Computed values

AsBiGe2Te5 (Cm, #8) by DFT-r2SCAN (remark: doubtful: the gap is so narrow that the bands may be crossed or inverted) → calculated energy gap 0.14 eV
AsGa3P2 (Cmc2_1, #36) by DFT-HSE06 → calculated energy gap 1.84 eV
Al6CuRh (P4/mmm, #123) by PBEsol+SOC → calculated energy gap 0.00 eV
CdSTe2Zn2 (C222, #21) by DFT-HSE06 → calculated energy gap 0.66 eV
scheelite-type ScVO4 (I41/a), -1% biaxial strain in the (110) plane by DFT (LDA) → calculated energy gap 2.17 eV [observed: unstrained ScVO4 (I41/amd): optical gap 3.49 eV (77 K, lowest band of the luminescence excitation spectrum)]
Ag5AuCa2Ga4 (Immm, #71) by r2SCAN+SOC → calculated energy gap 0.00 eV
AlCo2Cu2Ru3 (I4mm, #107) by DFT-r2SCAN → calculated energy gap 0.00 eV
AgInS2 (C2/m) by evGW0@r2SCAN → calculated energy gap 2.17 eV [observed: AgInS2 (tetragonal chalcopyrite, I-42d): band gap 1.87 eV]
ordered AgBTe0.5SSe0.5 (C2, #5), +3.6% equibiaxial strain in (001), other strain components zero by RS-DDH → calculated energy gap 2.02 eV
B1 aluminum nitride, (001) plane strained biaxially by -1.2% by SCAN+rVV10 → calculated energy gap 5.54 eV [observed: unstrained AlN (hexagonal): band gap 6.1 eV (single crystal, 6 K, m-plane crystal, exciton energy plus estimated 71 meV binding energy, polarized reflection)]
Ca2Rh3Pd (R-3m) by DFT-r2SCAN → calculated energy gap 0.00 eV
AsGaIn2Sb2 (P-4m2, #115) by DFT-HSE06 → calculated energy gap 0.19 eV
AuI4Tl (C2/m, #12) by DFT-HSE06 → calculated energy gap 0.92 eV
ordered Mg2Sn0.5Ge0.5 (P4/mmm, #123) by DFT-HSE06 → calculated energy gap 0.28 eV
ClHSSr (P6_3mc, #186) by MN15 → calculated energy gap 6.08 eV
Al2C2Sr (P-3m1, #164), (0001) plane strained biaxially by +2.4% by DFT-HSE06 → calculated energy gap 1.15 eV
Mo2V3 (I4/mmm, #139), with the lattice vectors of Ti3Mo2 by DFT (LDA) → calculated energy gap 0.00 eV
GaLiSe4Zn2 (I-42m, #121) by HISS → calculated energy gap 3.22 eV
Mg2ZrO4 (C2/m) by optB88-vdW → calculated energy gap 3.92 eV
ordered Hf0.5Zr0.5SeTe (C2/m, #12) by HSE06+D3(BJ) → calculated energy gap 0.00 eV
NbS2Se6Sn3 (P3m1, #156), with the lattice vectors of NbMo3S2Se6 by r2SCAN+D3(BJ)+SOC → calculated energy gap 0.00 eV
CaLuZn (I4mm, #107), with the lattice vectors of CaLaZn by DFT-HSE06 → calculated energy gap 0.00 eV
CGe3Si3Sn (Cm, #8) by BEEF-vdW → calculated energy gap 0.00 eV
ordered In0.5Ga2.5BP4 (R3m, #160), with the lattice vectors of InGa5B2As8 by DFT-r2SCAN → calculated energy gap 0.21 eV